CaCu5-type LaNi5, at 16 GPa by PBEsol → mean atomic volume 12.6 A^3/atom [observed: LaNi5 (P6/mmm) at ambient pressure: volume = 14.42 Å³/atom (diffraction)]
Hf2Se3Te (Cm), Cm order by MACE-MPA-0+D3(BJ) (machine-learned potential) → mean atomic volume 25.6 A^3/atom
ZnSe (Fm-3m) by PBEsol → mean atomic volume 18.3 A^3/atom [observed: ZnSe (F-43m): volume = 22.76 Å³/atom (diffraction)]
Hf4AuCuAl6 (C2/m) by MACE-MPA-0 (machine-learned potential) → formation energy -0.49 eV atom⁻¹
cubic perovskite RbCuF3 by LAK → formation energy -2.50 eV atom⁻¹
Ba2AuGaCl8 (P4mm) by PBE (remark: doubtful) → density of states within about 0.4 eV of the Fermi energy 0.127 states/eV per atom
Cu3NbO4 (P-43m) by LDA → mean atomic volume 15.8 A^3/atom
HfGe4SiN8 (C2/m) by PBE → computed minimum direct energy gap 0.895 eV
HfGeSi4N8 (Pm), +2.25% uniaxial strain along [010], other dimensions held by MACE-MPA-0 (machine-learned potential) → energy relative to the unstrained structure 6.852 meV atom⁻¹, stress along the uniaxial loading direction (positive for tension) 7.971 GPa
InB3N4 (Imm2), at 3 GPa by rev-vdW-DF2 → mean atomic volume 10.5 A^3/atom
HfNb3Si4 (Pmmn) by PBEsol → density 7.442 g/cm³, avg. NN distance r_NN 2.595 angstrom, lattice constant a 3.590 angstrom, unit-cell parameter b 7.507 angstrom, lattice constant c 9.433 angstrom, mean radius of the first coordination shell around the niobium site 2.821 angstrom
W2CoCu (P4/mmm) by r2SCAN → density of states within about 0.2 eV of the Fermi energy 0.904 states/eV per atom, average electron speed at the Fermi level 4.048 10⁵ m/s
Zn2GaAl3O8 (Cm) by LDA (remark: doubtful) → harmonic mean of the directional hole effective masses 1.504 mₑ
HfZrNbN3 (Imm2) by PET-MAD-S 1.6 (machine-learned potential) → polycrystalline shear modulus in the Voigt-Reuss-Hill approximation 98.79 GPa, Young's modulus E in the Hill approximation 259.4 GPa, Poisson's ratio (Voigt–Reuss–Hill average) 0.313, polycrystalline longitudinal sound velocity 6.118 km/s, polycrystalline shear wave velocity 3.193 km/s, Debye temperature from elastic constants 470.4 K
Fe2Co7Mn (P3m1) by PBE (remark: doubtful) → computed band gap 0.00 eV
WMo (Ama2) by PBEsol → lattice constant a 4.996 angstrom, unit-cell parameter b 7.099 angstrom, lattice constant c 7.101 angstrom, density 14.76 g/cm³, avg. NN distance r_NN 2.578 angstrom, minimum distance from W to any other atom 2.509 angstrom
CoAu2Cu3 (P2/m), +1% biaxial strain in the (001) plane by PBE → mean atomic volume 14.1 A^3/atom
ScSb3Se2Te4, isolated sheet, +4.8% uniaxial strain in its plane, at right angles to a shortest lattice vector, other dimensions held by HSE06 (remark: doubtful) → electron affinity (EA) 4.16 eV
orthorhombic GeS (Pnma), +3.6% biaxial strain in the (100) plane, other dimensions held by rev-vdW-DF2 → energy relative to the unstrained structure 15.16 meV atom⁻¹, mean in-plane stress σ_∥ (positive = tensile) 3.055 GPa
Al6Te2Se3S (Cm) by PET-OMAD-S+D3(BJ) (machine-learned potential) → bulk modulus K 32 GPa
PtCo3Si4 (Amm2) by r2SCAN → density of states within about 0.2 eV of the Fermi energy 0.302 states/eV per atom, spin polarisation near the Fermi level -44.83 %, maximum site-projected spin moment 0.802 Bohr magnetons
Ta2TiMoC2 (P3m1) by r2SCAN → density 11.06 g/cm³, avg. NN distance r_NN 2.158 angstrom, lattice constant a 3.076 angstrom, lattice constant c 9.703 angstrom, average distance from the Ti site to its 3 nearest neighbors 2.138 angstrom
zinc blende GaAs (F-43m), +4.5% shear strain between [110] and [001] by Tersoff (force field) (remark: without LO-TO splitting) → highest-frequency Γ mode without LO–TO splitting 350 1/cm [observed: unstrained GaAs (F-43m): highest zone-centre phonon = 268.2 cm⁻¹ (far-infrared ellipsometry)]
β-BeO by HSE06@PBE → computed minimum direct energy gap 9.100 eV [observed: BeO (P63mc): band gap = 10.5 eV]